[HISS] trigonal HfNbGaC in P-3m1: volume = 15.1 Å³ per atom
[HISS] rhombohedral Pt2Al3 in R-3m: volume = 15.0 Å³ per atom
[GGA-PBEsol] Ni3Ga2Zn in P-3m1: volume = 11.7 Å³ per atom
[HSE12s] cubic Ti3Ru in Fm-3m (remark: doubtful: the cells may be in different spin or electronic states, so their differences needn't come from the stated change): volume = 15.3 Å³ per atom
[DFT-LDA] cristobalite-type boron arsenate: volume = 10.7 Å³ per atom [observed: volume 11.26 Å³/atom (diffraction)]
[PET-OMAD-S (machine-learned potential)] hexagonal ScTiRh in P-62m: volume = 17.5 Å³ per atom
[r2SCAN+rVV10] trigonal TiSTe in P-3m1: volume = 22.9 Å³ per atom
[GFN1-xTB (tight binding)] rhombohedral In3Al2NAs4 in R3m: volume = 22.2 Å³ per atom
[HSE06+D3(BJ)] trigonal GeSnS3Te in P3m1, (0001) biaxial strain, ε = -0.5%: volume = 21.6 Å³ per atom
[r2SCAN+D3(BJ)] rhombohedral indium(II) telluride (InTe) in R-3m: volume = 36.1 Å³ per atom [observed: InTe (Fm-3m): volume 29.22 Å³/atom (diffraction)]
[r²SCAN] cubic CaCo3B in Pm-3m (remark: doubtful: the cell's symmetry or starting geometry may have kept it from a lower structure): volume = 13.0 Å³ per atom
[r2SCAN+SOC] tetragonal Na2TlPSe4 in I-42m, under 6 GPa pressure: volume = 23.6 Å³ per atom
[HSE06+D3(BJ)] SnPtS2Se2 in C2/m, +0.8% uniaxial strain along [001]: volume = 21.7 Å³ per atom
[DFT-LDA] AgCd2AlTe4 in I-42m: volume = 31.3 Å³ per atom
[DFT-LDA] monoclinic Ba2Hf3S8 in C2/m: volume = 25.6 Å³ per atom
[r²SCAN] orthorhombic MgZr3Au2NiAl2 in Amm2: volume = 18.1 Å³ per atom